Computed values

[PBE+D3(BJ)] 2H-tin disulfide, biaxial ε∥ = +1%, (0001) plane: average volume per atom = 22.8 A^3/atom
[r2SCAN] alpha-Sn [Fd-3m], +3% biaxial strain in the (001) plane: average volume per atom = 36.5 A^3/atom [experiment: unstrained Sn (Fd-3m): volume 34.19 Å³/atom (diffraction)]
[PBE] silicon carbide (SiC) [No. 156]: average volume per atom = 10.9 A^3/atom [experiment: SiC (R3m): volume 10.35 Å³/atom (diffraction)]
[PBE+D3(BJ)] fcc calcium, biaxial ε∥ = -3%, (001) plane: average volume per atom = 39.2 A^3/atom [experiment: unstrained Ca (Fm-3m): volume 43.34 Å³/atom (diffraction)]
[PET-OMAD-S (machine-learned potential)] TiMo2B6 [No. 166]: average volume per atom = 8.5 A^3/atom
[PET-OMAD-S (machine-learned potential)] α-tantalum hemicarbide: average volume per atom = 13.6 A^3/atom [experiment: volume 13.77 Å³/atom (293 K, diffraction)]
[RPBE] ZnO [F-43m]: average volume per atom = 12.8 A^3/atom [experiment: ZnO (P63mc): volume 11.90 Å³/atom (293 K, diffraction)]
[PET-OMat-S (machine-learned potential)] TiIrCoAl [No. 99]: average volume per atom = 13.6 A^3/atom
[PET-OMat-S (machine-learned potential)] SnGeSSe [No. 160], biaxial ε∥ = +1.5%, (0001) plane: average volume per atom = 24.9 A^3/atom
[PBE+D3] BaCdO2 [No. 123]: average volume per atom = 18.3 A^3/atom [experiment: BaCdO2 (Pnma): volume 16.86 Å³/atom (diffraction)]
[MACE-MPA-0 (machine-learned potential)] AlSb [F-43m], +1.5% uniaxial strain along [110]: average volume per atom = 30.1 A^3/atom [experiment: unstrained AlSb (F-43m): volume 28.86 Å³/atom (diffraction)]
[LAK] Hf [Fm-3m]: average volume per atom = 23.6 A^3/atom [experiment: Hf (P63/mmc): volume 22.35 Å³/atom (diffraction)]
[r2SCAN] beryllium (Be) [No. 194], biaxial ε∥ = -0.75%, (10-10) plane: average volume per atom = 7.8 A^3/atom [experiment: unstrained Be (P63/mmc): volume 8.11 Å³/atom (diffraction)]
[revPBE] B2 WMo: average volume per atom = 16.2 A^3/atom
[PET-OMAD-S (machine-learned potential)] copper tantalum telluride (Cu3TaTe4) [No. 215]: average volume per atom = 25.2 A^3/atom
[PBE] fcc Ir [Fm-3m]: average volume per atom = 14.5 A^3/atom [experiment: volume 14.15 Å³/atom (diffraction)]